SmAsTe (Pnma): theory against experiment

Volume. Calculations give 26.12 Å³/atom with r2SCAN+rVV10, 24.72 Å³/atom with HSE06+D3, 26.6 Å³/atom with r2SCAN, 26.7 Å³/atom with SevenNet-l3i5 (machine-learned potential) and 25.62 Å³/atom with PBEsol. Experiment gives 25.89 Å³/atom (293 K, diffraction).